HSE06 hybrid DFT predicts that pyrite FeS<sub>2</sub> (Pa-3) has a computed smallest direct gap of 1.859 eV. DFT (PBE) gives NiAs-type RhBi (P63/mmc) a volume of 21.6 Å³ per atom. Measurements on it find a volume of 20.55 Å³/atom (diffraction). DFT (PBE) predicts that Bi2InGaO6 (P-3m1) (remark: doubtful: the gap is so narrow that the bands may be crossed or inverted) has a computed smallest direct gap of 0.486 eV. DFT-LDA gives an ultrathin sheet of GeCrTe<sub>3</sub> (+1.2% biaxial strain in its plane) an ionization potential of 5.34 eV. PET-OMAD-S (machine-learned potential) gives trigonal Al<sub>4</sub>In<sub>2</sub>NSb<sub>5</sub> (P3m1) (remark: without LO-TO splitting) a top optical phonon of 720 cm⁻¹. DFT (PBE) gives W2MoS6O3 (Cmmm) a density of states within about 0.4 eV of the Fermi level of 0.308 states/eV per atom. r2SCAN meta-GGA predicts that monoclinic In<sub>2</sub>GeSiO<sub>7</sub> (Cm) has a mean electron mass of 0.32 electron masses. DFT (PBEsol) predicts that Ir2Co3Ni (C2/m) has a volume of 11.8 Å³ per atom. WC gives tetragonal Bi<sub>3</sub>Eu (P4/mmm) (+1.5% biaxial strain in the (001) plane, other dimensions held) a computed band gap of 0.00 eV. rev-vdW-DF2 predicts that orthorhombic ordered SnS<sub>0.5</sub>Se<sub>0.5</sub> (Amm2) has an energy of formation of -0.50 eV per atom. DFT (PBE) gives Mg2Cd2P2BrCl (C2, no. 5) (remark: doubtful) a mean electron mass of 0.23 electron masses. PET-OMAD-S (machine-learned potential) predicts that monoclinic Hf<sub>3</sub>CN<sub>2</sub> (P2<sub>1</sub>/m) (+2% biaxial strain in the (001) plane) has a volume of 12.0 Å³ per atom. DFT (PBE) predicts that CoRu3Si8 (Pm-3m) has a volume of 14.6 Å³ per atom. DFT (PBE) predicts that rutile ZnF<sub>2</sub> (+2.4% biaxial strain in the (001) plane, other dimensions held) has a mean distance to the nearest neighbour of 2.083 Å, a shortest distance from F to its first shell of neighbours of 2.083 Å and a longest distance from F to its first shell of neighbours of 2.134 Å. RPBE predicts that orthorhombic CoFe<sub>4</sub> (Fmmm) has a net moment of 2.25 μB per atom. PW91 predicts that In6WO12 (R-3) (-0.5% uniaxial strain along [1-100]) has a computed band gap of 1.96 eV.